crystal & symmetry & functional & remark & result & observed \\
\hline
hafnium molybdenum iodide (HfMoI$_7$) & C2/m, No. 12 & r²SCAN+rVV10 & - & theoretical least direct gap 1.88 eV & - \\
iron osmium oxide (FeOsO$_4$) & I4$_1$md, No. 109 & HSE06 hybrid DFT & - & theoretical least direct gap 1.39 eV; density 8.11 g/cm³ & - \\
α-FeSO$_4$ & - & r2SCAN meta-GGA & - & theoretical least direct gap 0.97 eV & - \\
Dy2CuGe4O12 & P-1 & r2SCAN meta-GGA & 4f levels left out & theoretical least direct gap 2.22 eV & - \\
NbVO3(OH) & P1 & r²SCAN+rVV10 & - & theoretical least direct gap 0.43 eV & - \\
strontium molybdenum oxide (Sr$_3$MoO$_6$) & R$\bar{3}$, No. 148 & r2SCAN meta-GGA & - & theoretical least direct gap 2.91 eV & - \\
NaGeP & P63mc & HSE06 hybrid DFT & - & theoretical least direct gap 1.96 eV & - \\
potassium lithium chromium fluoride (K$_2$LiCrF$_6$) & Fm$\bar{3}$m, No. 225 & r²SCAN+U & - & theoretical least direct gap 4.16 eV & - \\
SrC$_2$O$_2$N$_2$ & C2, No. 5 & r²SCAN+rVV10 & - & theoretical least direct gap 2.90 eV & - \\
As$_2$O$_3$ & Ima2, No. 46 & DFT (PBE) & - & theoretical least direct gap 2.39 eV & As2O3 (monoclinic, P21/c): band gap = 4.0 eV \\
Th$_2$(CN$_2$)N$_2$ & P$\bar{3}$m1, No. 164 & r²SCANh & - & theoretical least direct gap 3.08 eV; density 7.72 g/cm³ & - \\
OsSbS & P2$_1$/c, No. 14 & HSE06 hybrid DFT & - & theoretical least direct gap 2.01 eV & band gap = 1.2 eV (powder, 300 K, handbook value) \\
Ba$_3$SiTeS$_4$ & Pnma, No. 62 & HSEsol & - & theoretical least direct gap 3.13 eV; theoretical band gap with spin-orbit coupling 2.99 eV; density 4.24 g/cm³; energy above competing phases 58 meV/atom & - \\
cesium indium sulfide (CsInS$_2$) & R$\bar{3}$m, No. 166 & HSE06 hybrid DFT & - & theoretical least direct gap 3.12 eV & - \\
NaHF(BF$_4$) & P$\bar{1}$, No. 2 & HSE06 hybrid DFT & - & theoretical least direct gap 10.02 eV & - \\
Ag2SrSiTe4 & I-42m & HSE06 hybrid DFT & - & theoretical least direct gap 0.57 eV; density 5.61 g/cm³ & - \\
CoTeO4 & Pnc2 & r²SCAN+rVV10 & - & theoretical least direct gap 0.44 eV & CoTeO4 (dirutile-type monoclinic, P21/c): band gap = 2.42 eV (optical absorption spectroscopy) \\
cesium vanadium fluoride (CsV$_2$F$_7$) & Cmcm, No. 63 & r²SCAN+rVV10 & - & theoretical least direct gap 0.46 eV & - \\
cesium nickel arsenide (Cs$_2$NiAs$_2$) & Pmma, No. 51 & HSE06 hybrid DFT & - & theoretical least direct gap 1.81 eV & - \\
LaSiP3 & P21 & HSE06 hybrid DFT & - & theoretical least direct gap 1.14 eV & - \\
Rb$_2$ScSbS$_4$ & R$\bar{3}$m, No. 166 & HSE06 hybrid DFT & - & theoretical least direct gap 2.32 eV & - \\
thallium silver iodide (TlAg$_2$I$_3$) & P$\bar{4}$m2, No. 115 & HSE06 hybrid DFT & - & theoretical least direct gap 2.71 eV & - \\
cesium lanthanum magnesium fluoride (CsLaMgF$_6$) & F$\bar{4}$3m, No. 216 & HSE06 hybrid DFT & - & theoretical least direct gap 9.22 eV; density 4.07 g/cm³; energy above competing phases 80 meV/atom & - \\
potassium copper zinc telluride (KCuZnTe$_2$) & I$\bar{4}$m2, No. 119 & HSE06 hybrid DFT & - & theoretical least direct gap 2.04 eV & - \\
AgCoSeCl & I212121 & r²SCANh & - & theoretical least direct gap 2.60 eV; density 4.72 g/cm³ & - \\
strontium magnesium titanium oxide (SrMgTiO$_4$) & P4/nmm, No. 129 & r2SCAN meta-GGA & - & theoretical least direct gap 2.71 eV & - \\
copper gallium aluminum selenide (Cu$_2$GaAlSe$_4$) & P222$_1$, No. 17 & HSE06 hybrid DFT & - & theoretical least direct gap 1.80 eV & - \\
Ruddlesden–Popper Sr$_3$V$_2$O$_7$ & - & r²SCAN+U+rVV10 & - & theoretical least direct gap 0.60 eV & - \\
lithium lutetium magnesium selenide (LiLuMgSe$_3$) & R3m, No. 160 & HSE06 hybrid DFT & - & theoretical least direct gap 3.75 eV & - \\
lead yttrium fluoride (PbYF$_5$) & P2$_1$/m, No. 11 & r²SCAN+rVV10 & - & theoretical least direct gap 5.81 eV & - \\
Rb2NaVO4 & P21/m & HSE06 hybrid DFT & - & theoretical least direct gap 5.75 eV & - \\
calcium cadmium sulfide (Ca$_2$CdS$_3$) & P$\bar{3}$m1, No. 164 & HSE06 hybrid DFT & - & theoretical least direct gap 3.92 eV & - \\